{"compound": "Cr3N2", "space_group": "No. 166", "system": "uniaxially strained by -2.4% along [1-100]", "method": "DFT-PBEsol", "remark": "without LO-TO splitting", "maximum zone-center phonon frequency (no LO-TO splitting) [cm⁻¹]": 662}
{"compound": "antiperovskite Ca3SnO", "space_group": "Pm-3m", "system": "+0.75% biaxial strain in the (110) plane", "method": "r2SCAN0", "V/N [A^3/atom]": 22.5, "expt.": "unstrained Ca3SnO (Pm-3m): volume 22.59 Å³/atom (diffraction)"}
{"compound": "CsAuCaTe2", "space_group": "Cmme", "method": "DFT-r2SCAN", "hole eff. mass (directional harmonic avg.) [mₑ]": 0.988}
{"compound": "ZrV2CuN", "space_group": "No. 123", "method": "PET-OMAD-S (machine-learned potential)", "bulk modulus K [GPa]": 187}